{"formula": "Ga4AsN3", "sg": "P-43m", "xc": "PBEsol", "atomic volume [A^3/atom]": 13.8}
{"formula": "hexagonal close-packed aluminum", "xc": "EAM (force field)", "atomic volume [A^3/atom]": 17.1, "measured": "Al (Fm-3m): volume 16.60 Å³/atom (diffraction)"}
{"formula": "NiPdGe", "sg": "P-62m", "xc": "SevenNet-0 (machine-learned potential)", "atomic volume [A^3/atom]": 13.8}
{"formula": "orthorhombic platinum silicide", "sg": "Pnma", "xc": "PBE", "atomic volume [A^3/atom]": 15.4, "measured": "volume 14.95 Å³/atom (diffraction)"}
{"formula": "GeSn3O8", "sg": "P2/m", "xc": "PBE+D3", "atomic volume [A^3/atom]": 11.9}
{"formula": "CsLiCl2", "sg": "P4/nmm", "xc": "PBEsol", "atomic volume [A^3/atom]": 27.5}
{"formula": "CaCdCl4", "sg": "C2/m", "xc": "PET-OMat-S+D3(BJ) (machine-learned potential)", "atomic volume [A^3/atom]": 26.3}
{"formula": "AuCd-type MoPt", "xc": "MEAM (force field)", "atomic volume [A^3/atom]": 14.8}
{"formula": "lithium hydrogen difluoride (LiHF2)", "sg": "R-3m", "xc": "vdW-DF2", "atomic volume [A^3/atom]": 9.0}
{"formula": "Nb2Mo2Se6TeS", "sg": "P3m1", "xc": "PBE+D3(BJ)", "atomic volume [A^3/atom]": 20.5}
{"formula": "zinc-blende indium(III) phosphide", "sg": "F-43m", "xc": "PBEsol", "atomic volume [A^3/atom]": 25.4, "measured": "volume 25.27 Å³/atom (diffraction)"}
{"formula": "InGaAsSb", "sg": "Pmm2", "xc": "revPBE+D3(BJ)", "atomic volume [A^3/atom]": 28.4}
{"formula": "Ti4N4Cl3Br", "sg": "Fmm2", "xc": "vdW-DF2", "atomic volume [A^3/atom]": 18.4}
{"formula": "Sc3Al2N5", "sg": "Immm", "xc": "PBE", "atomic volume [A^3/atom]": 10.3}
{"formula": "Hf4Ti3IrSi8", "sg": "Pm", "xc": "PET-OMat-S (machine-learned potential)", "atomic volume [A^3/atom]": 15.9}
{"formula": "TaV2Co6Ni3", "sg": "R-3m", "xc": "PBEsol", "atomic volume [A^3/atom]": 11.0}